Calculated properties

We ran DFT (r2SCAN) on Cr2SnC in R3m and found that its density of electronic states g(E) within roughly 0.2 eV on either side of the Fermi level is 0.559 states/eV per atom, its mean Fermi speed is 2.908 10⁵ m/s, its spin polarization around the Fermi energy is 39.51 %, its Hill shear modulus is 69.70 GPa, its isotropic Young's modulus in the Voigt–Reuss–Hill (VRH) scheme is 169.8 GPa and its elastic tensor component C11 is 228.6 GPa.
When PbGeTe6 in P4/mmm is calculated with DFT (LDA) (remark: doubtful: it includes the strain energy of another functional's geometry), the formation energy per atom is -0.04 eV per atom.
When SrCuAs in I4₁md, No. 109 is calculated with DFT (PBEsol), the elastic tensor component C33 is 150.7 GPa, the elastic tensor component C44 is 37.62 GPa, the isotropic Poisson ratio (VRH) is 0.246, the longitudinal acoustic velocity (polycrystalline average) is 4.558 km s⁻¹, the shear sound speed (polycrystalline) is 2.647 km s⁻¹ and the Debye temperature from elastic wave velocities is 313.2 K.
We ran LAK on dicopper oxide in Imma, No. 74 (remark: doubtful: it includes the strain energy of another functional's geometry) and found that its formation energy per atom is -0.54 eV per atom. Experiment gives Cu2O (α) a formation enthalpy of -166.69 kJ/mol (298 K).
When WTa5Al2 in P-4m2 is calculated with DFT (PBEsol), the formation energy per atom is -0.10 eV per atom.
We ran DFT (LDA) on In₂SeS in R3m, No. 160 and found that its volume is 26.1 A^3/atom.
When Nb₃Ru₄Ag in I4/mmm, No. 139 is calculated with DFT (PBEsol) (remark: without LO-TO splitting), the top zone-centre optical mode is 254 cm^-1.
We ran DFT (LDA) on C4O2Se4 in P21/c (at 3 GPa) and found that its volume is 15.2 A^3/atom.
We ran DFT (r2SCAN) on Ti₃InO in Cmcm, No. 63 and found that its volume is 14.9 A^3/atom.
When HfTa₂Ge₂ in P4/mbm, No. 127 is calculated with r2SCAN+SOC, the density of electronic states g(E) within roughly 0.2 eV on either side of the Fermi level is 0.223 states/eV per atom.
When InAl₂BN₄ in P2/m, No. 10 is calculated with RPA@r2SCAN, the formation energy per atom is -0.22 eV per atom.
When In3Ga2N2As3 in Cm is calculated with MACE-MPA-0 (machine-learned potential), the Hill shear modulus is 27.24 GPa, the isotropic Young's modulus in the Voigt–Reuss–Hill (VRH) scheme is 71.80 GPa, the isotropic Poisson ratio (VRH) is 0.318, the Vickers hardness (empirical model) is 4.113 GPa, the longitudinal acoustic velocity (polycrystalline average) is 4.174 km s⁻¹ and the shear sound speed (polycrystalline) is 2.157 km s⁻¹.
We ran hybrid DFT (HSE06) on TaIr in Pm3̄m, No. 221 and found that its density of electronic states g(E) within roughly 0.2 eV on either side of the Fermi level is 0.994 states/eV per atom and its mean Fermi speed is 5.921 10⁵ m/s.
We ran PET-OMAD-S (machine-learned potential) on Zr₂O in P3̄m1, No. 164 and found that its Hill shear modulus is 80.52 GPa, its isotropic Young's modulus in the Voigt–Reuss–Hill (VRH) scheme is 206.9 GPa, its elastic tensor component C11 is 279.5 GPa, its elastic tensor component C12 is 83.71 GPa, its elastic tensor component C13 is 109.5 GPa and its elastic tensor component C33 is 276.8 GPa.
We ran WC on AuAlS₂ in P4₂/m, No. 84 (remark: doubtful: it relaxed to a cell whose proportions differ from the given one's by over 8%) and found that its formation energy per atom is -0.69 eV per atom.
When Ta₂Te₃ in C2/m, No. 12 is calculated with r2SCAN+D3(BJ), the volume is 26.3 A^3/atom. When it is measured, the volume is 25.83 Å³/atom (diffraction).
When C₅H₅BO₄ in P2₁/c, No. 14 (+1.2% isotropic strain within the (001) plane) is calculated with GW (G₀W₀@r2SCAN), the calculated band gap is 5.39 eV.
When GdCuIn in P6̄2m, No. 189 is calculated with DFT (PBEsol), the density of electronic states g(E) within roughly 0.2 eV on either side of the Fermi level is 0.547 states/eV per atom, the spin polarization around the Fermi energy is -5.88 % and the highest spin magnetic moment among all atomic sites is 6.829 μ_B.
We ran hybrid DFT (HSE06) on H₄MnSb₃NS₆ in R3, No. 146 (keeping the H₄MnAs₃NS₆ lattice) and found that its magnetic moment per atom is 0.33 Bohr magnetons per atom.
We ran MEAM (force field) on Fe5Mn3 in I4/mmm and found that its bulk elastic modulus is 154 GPa.
We ran PET-OMat-S (machine-learned potential) on NiAu2AgIn2 in R3m and found that its formation energy per atom is 0.00 eV per atom.
We ran hybrid DFT (HSE06) on Al₄SnSe₈ in R3m, No. 160 and found that its calculated band gap is 0.66 eV.
When La₃LuTe₂SeS in Pm, No. 6 is calculated with DFT (PBEsol), the lattice constant a is 7.359 Å, the b-axis lattice constant is 4.207 Å, the lattice constant c is 7.538 Å, the D_calc is 7.200 g/cm³, the ⟨dNN⟩ is 2.883 Å and the interaxial angle β in the conventional cell is 108.8 deg.
We ran DFT (r2SCAN) on Zr6CuP2 in P-62m and found that its formation energy per atom is -0.81 eV per atom.
When W₂Ag in Fmmm, No. 69 is calculated with EAM (force field), the wavenumber of the lowest-lying optical phonon at the Brillouin zone centre (negative if imaginary) is 54.18 cm^-1.
When Ca₄Zn₂Al in R3̄m, No. 166 is calculated with DFT (r2SCAN), the density of electronic states g(E) within roughly 0.2 eV on either side of the Fermi level is 0.712 states/eV per atom.
We ran DFT (LDA) on BeMgO2 in I-42d and found that its formation energy per atom is -2.94 eV per atom.
We ran DFT (LDA) on Mg2Cd5Se2Te5 in R3m (remark: doubtful: it includes the strain energy of another functional's geometry) and found that its formation energy per atom is -0.50 eV per atom.
When MoPd₈ in I4/mmm, No. 139 (+0.75% isotropic strain within the (001) plane) is calculated with DFT (PBEsol), the volume is 14.6 A^3/atom.
When Sn₃HfO₈ in C222, No. 21 is calculated with hybrid DFT (HSE06), the calculated band gap is 4.29 eV.
When Pt₂NiAl₃ in P4/mmm, No. 123 is calculated with hybrid DFT (HSE06) (remark: doubtful: it includes the strain energy of another functional's geometry), the formation energy per atom is -0.98 eV per atom.
When RuCo₄Ni₃ in C2/m, No. 12 is calculated with DFT (PBEsol), the formation energy per atom is 0.09 eV per atom.